Simulation summary

Compound  Space group  Case  expt.  Theory  Remark  Result
orthorhombic Cu₂AgPS₄  No. 31  -  -  DFT (r2SCAN)  -  magnetic moment per atom 0.00 μB/atom
phoenicochroite (CrPb₂O₅)  -  -  -  r2SCAN0  -  ε_s 25.2
tetragonal NbGeAs  No. 129  gap: HSE06, wavelength: 365, period: 100, width: 30, height: 200  -  Meep, on r2SCAN  -  wire-grid polarizer transmittance at 365 nm 47 %
Ca2ZnSi3  Fmmm  (010) surface  -  DFT (r2SCAN)  -  γ_surf 1.10 J/m^2
calcium ferrite-type In₂SrO₄  -  -  -  DFT (r2SCAN)  -  magnetic moment per atom 0.00 μB/atom
orthorhombic AlHf₃N  No. 63  (001)-oriented surface  -  r2SCAN+rVV10  -  γ_surf 2.34 J/m^2
FeV2O6  C2/m  -  -  derived from Berry phases for the Born charges (r2SCAN+U)  -  maximum principal value of the vanadium Born effective charge tensor 6.38 e
monoclinic BiBaSb  No. 11  wavelength: 1550, thickness: 10  -  DFT (r2SCAN)  -  reflectance at 1550 nm 43 %; −ε′/ε″ (1550 nm) 0.00; CIE L* 74; a* (+ red, − green) -2; b* 1; CIE 1976 a,b chroma 2
Cu2B2Se3S  C2  (11-1) surface, another cut  -  DFT (r2SCAN)  -  γ_surf 0.33 J/m^2
cubic Pt₂K  No. 227  -  -  DFT (r2SCAN)  -  magnetic moment per atom 0.00 μB/atom
tetragonal CrLi₂F₆  No. 136  -  CrLi2F6 (P21/c): volume 10.38 Å³/atom (diffraction)  r2SCAN+U  -  V/N 10.2 Å^3/atom
tetragonal Ga₂Co₅Fe  No. 139  -  -  DFT (r2SCAN)  -  G 91 GPa; elastic modulus 235 GPa
CaMg30FeO32  P4/mmm  -  -  r2SCAN+U  -  bulk modulus B 164 GPa
tetragonal Mg₂NF  No. 141  -  -  r2SCAN+rVV10  -  magnetic moment per atom 0.00 μB/atom
rhombohedral Ga₄ZnAs₄S  No. 160  -  -  HSE06 with spin-orbit coupling where it matters, averaged at 300 K, over all directions  -  HSE06 mean hole effective mass m_h* 0.34 mₑ
tetragonal AlCuOTe  No. 129  -  -  DFT (r2SCAN)  -  mean interband contribution to Im ε between 800 and 2500 nm 9.1; spectrally averaged (700–1350 nm) volume-normalised absorption of a small nanosphere in water 11.2 μm² per μm³; spectrally averaged (400–700 nm) volume-normalised absorption of a small nanosphere in water 22.0 μm² per μm³
monoclinic NbCrO₄  No. 12  temperature: 300  -  Boltzmann equation in the hybrid HSE06  without scattering by spins  direction-averaged lattice thermal conductivity κ_lat at 300 K from the HSE06 phonon BTE 16.07 W/m-K; lattice thermal conductivity along the least conductive direction at 300 K (BTE, HSE06) 13.03 W/m-K; HSE06 Boltzmann-transport lattice thermal conductivity anisotropy (highest/lowest direction) at 300 K 1.63
monoclinic Ag₅SbS₄  No. 9  (100)-oriented surface  -  DFT (r2SCAN)  -  γ_surf 0.28 J/m^2
orthorhombic TaGe  No. 62  -  -  DFT (PBEsol)  -  logarithmic average phonon frequency ω_log 9.4 meV; clean-limit London penetration depth 73 nm; ξ_0 (clean limit) 22 nm; relative spread of the superconducting gap Δ_k across the Fermi surface 36 %; λ × mean-squared phonon energy 206 meV²
Sc4ZrN4  R-3m  -  -  DFT (r2SCAN)  -  G 94 GPa; elastic modulus 236 GPa
trigonal Nb₆Mg₃O₁₁  No. 164  -  -  DD-r2SCANH with spin-orbit coupling  -  lowest direct band-to-band transition energy minus band gap in DD-r2SCANH 0.50 eV
Cs3SbS3  P213  (201) surface  -  r2SCAN+rVV10  perhaps lowered by a distortion  γ_surf 0.29 J/m^2
orthorhombic BaSi₂  -  -  density 3.54 g/cm³ (orthorhombic BaSi2 type)  DFT (r2SCAN)  -  density ρ 3.63 g/cm³; energy relative to competing phases -30 meV atom⁻¹; cohesion energy 4.25 eV/atom
chalcopyrite MgSiP₂  No. 122  -  band gap 2.34 eV (chalcopyrite, UV-vis-NIR transmittance)  hybrid DFT (HSE06)  -  calculated electronic band gap 2.00 eV
Ba2CaGe2N2  P21/m  (110) surface  -  DFT (r2SCAN)  -  γ_surf 0.66 J/m^2
tetragonal Bi₂SnGa₂  No. 139  (101)-oriented surface  -  r2SCAN+rVV10  perhaps lowered by a distortion  γ_surf 0.48 J/m^2
orthorhombic Ti₂CdO₅  No. 63  -  -  r2SCAN+rVV10  -  density ρ 4.85 g/cm³; energy relative to competing phases 62 meV atom⁻¹; cohesion energy 6.01 eV/atom
monoclinic ordered MgGeAs₁.₅P₀.₅  No. 5  -  -  G₀W₀@r2SCAN  -  G0W0 onset of fast impact ionisation for electrons 4.72 eV; calculated G₀W₀ QP energy gap taken as input to the ionization rates 1.98 eV; hole energy at the onset of rapid impact ionization from G₀W₀ 3.8 eV; hot-electron lifetime 15 eV above the conduction band edge (G0W0) 0.46 fs
BaPo  Fm-3m  wavelength: 500, thickness: 2000, diameter: 50, bias: 3, gap: HSE06, bands: semilocal  -  HSE06, with r2SCAN's spin-orbit correction  -  calculated band gap energy E_g of the photodiode material 1.34 eV
monoclinic Ba₅Nb₂O₁₁  No. 15  -  -  hybrid DFT (HSE06)  -  calculated min. direct gap 4.23 eV; calculated energy gap including spin-orbit interaction 4.23 eV
trigonal Co₂Fe₇  No. 164  (101̄6)-oriented surface  -  DFT (r2SCAN)  -  workfunction 4.15 eV
TaNb2C3  C2/m  (131) surface  -  DFT (r2SCAN)  -  γ_surf 1.61 J/m^2